DFT results

At the r2SCAN+rVV10 level, alpha-V<sub>2</sub>O<sub>5</sub> shows a formation energy of -2.49 eV per atom. In the lab, V2O5 (Pmmn) shows a formation enthalpy of -373 kcal/mol, or -2.31 eV/atom (298 K).
At the r²SCAN level, orthorhombic Ag2SO4 (space group Fddd) shows a formation energy of -0.96 eV per atom. Experimentally, it has a formation enthalpy of -716 kJ/mol (298.15 K, evaluated thermochemical table).